Computed values

formula & symmetry & case & measured & theory & remark & result \\
\hline
rutile vanadium dioxide & P4$_{2}$/mnm, No. 136 & (100) surface plane, 6.9 Å film & VO2 (P21/c): work function 4.81 eV & DFT-PBE & - & electron work function 5.79 eV \\
rhombohedral Mg$_{2}$SSe & R3m, No. 160 & (11$\bar{2}$0) surface plane, 10.1 Å film & - & PET-OMAD-S (machine-learned potential) & - & surface energy σ 0.53 J m-2 \\
ScGeBiTe$_{4}$ & - & neutral Bi antisite on the Sc site (BiSc) in a sheet, 28-atom cell & - & DFT (LDA) & doubtful & E$_{vac}$ − E$_{VBM}$ 5.88 eV \\
tetragonal osmium dioxide & P4$_{2}$/mnm, No. 136 & O-site H (HO), 1 in 16 & - & DFT-PBEsol & - & near-Fermi-level density of states (DOS, window half-width ≈ 0.4 eV) 0.567 states/eV per atom \\
RbNiCl3 & P63/mmc & - & ordered moment 1.5 μB (hexagonal, for Ni, 4.2 K) & DFT-PBEsol & - & largest local spin magnetic moment μ$_{spin}$ 1.411 μ_B \\
tetragonal tungsten trioxide & P4/ncc, No. 130 & (100) surface plane, 5.3 Å film & WO3 (P21/c): electron affinity 6.4 eV & DFT-PBE & - & electron affinity (EA) 5.70 eV \\
monoclinic In$_{2}$GaAl$_{2}$As$_{5}$ & Cm, No. 8 & - & - & PET-MAD-S 1.6 (machine-learned potential) & - & formation energy per atom -0.48 eV/atom \\
monoclinic PdCu$_{5}$ & C2/m, No. 12 & (100) surface plane, 6.3 Å film & - & DFT-PBE & - & electron work function 4.85 eV \\
tetragonal Y$_{2}$ScInN$_{4}$ & I$\bar{4}$m2, No. 119 & (100) surface plane, 12.0 Å film & - & DFT (r2SCAN) & - & surface energy σ 1.06 J m-2 \\
orthorhombic cadmium antimonide & Pbca, No. 61 & (001) surface plane, 4.3 Å film & - & WC & - & E$_{vac}$ − E$_{VBM}$ 4.40 eV \\
ε-Cu3Sn & Pmmn & (100) surface, 4.3 Å film & - & DFT-PBEsol & - & electron work function 4.60 eV \\
CaF2-type cobalt disilicide & - & - & - & DFT-PBEsol & doubtful & near-Fermi-level density of states (DOS, window half-width ≈ 0.4 eV) 0.357 states/eV per atom \\
ScAlN2 & - & (11-20) film, about 8 Å thick ({110} on the underlying cubic axes), with B for the outermost Al & - & DFT-PBEsol & - & avg. NN distance r$_{NN}$ 1.867 Å; geometric thickness (center to center of the outermost atoms) 6.096 Å; distance from a substituted site to the nearest host atom in the film 1.537 Å \\
monoclinic niobium ditelluride & C2/m, No. 12 & - & a = 19.39, b = 3.642, c = 9.375 Å (distorted 1T (1T') monoclinic, 300 K, X-ray diffraction, on the paper's own axes) & r2SCAN+D3(BJ) & - & lattice parameter a 14.66 Å; lattice parameter b 3.664 Å; lattice parameter c 9.406 Å \\
BCT-zinc oxide & - & - & ZnO (P63mc): band gap 3.2 eV (300 K) & HSE06@PBE & - & computed minimum direct band gap 2.572 eV \\
Ba2LaCu2TaO8 & P4/mmm & neutral Ta-on-Cu antisite, 28-atom cell, from the pure elements & - & DFT-PBEsol & - & energy of formation -4.22 eV \\
Hf2TiSnS8 & - & sheet & - & DFT-PBEsol & - & lattice parameter a 3.556 Å; lattice parameter b 12.40 Å; avg. NN distance r$_{NN}$ 2.482 Å; geometric thickness (center to center of the outermost atoms) 3.107 Å; average distance d$_{avg}$ from Hf to the 6 nearest atoms 2.530 Å \\
cubic tin telluride & - & (001) surface plane, 6.3 Å film & - & hybrid DFT (HSE06) & - & E$_{vac}$ − E$_{VBM}$ 3.95 eV \\
trigonal MnHgSSe & P3m1, No. 156 & (11$\bar{2}$0) surface plane, 4.1 Å film & - & SevenNet-0 (machine-learned potential) & - & surface energy σ 0.23 J m-2 \\
cubic Mg$_{4}$SO$_{3}$ & Pm$\bar{3}$m, No. 221 & - & - & HSEsol & - & computed band-gap energy 5.24 eV \\
In2GaAs3 & I-4m2 & (100) surface, 4.2 Å film & - & HSE03 & - & electron affinity (EA) 3.66 eV \\
hexagonal ThCoAu & P6$_{3}$/mmc, No. 194 & - & - & DFT-PBEsol & - & near-Fermi-level density of states (DOS, window half-width ≈ 0.4 eV) 1.104 states/eV per atom; DOS spin polarization near E$_{F}$ -23.60 %; largest local spin magnetic moment μ$_{spin}$ 0.914 μ_B \\
monoclinic NaLaScNbO$_{6}$ & C2/m, No. 12 & La-site Ba (BaLa), 1 in 4 & - & DFT-PBEsol & - & lattice parameter a 7.925 Å; lattice parameter b 8.016 Å; lattice parameter c 8.020 Å; mean distance between the dopant and its 8 nearest neighbours 2.729 Å; volume change per atom 1.132 % \\
monoclinic Hg$_{4}$S$_{2}$SeTe & Cm, No. 8 & (010) surface plane, 6.5 Å film & - & MACE-MPA-0 (machine-learned potential) & - & surface energy σ 0.12 J m-2 \\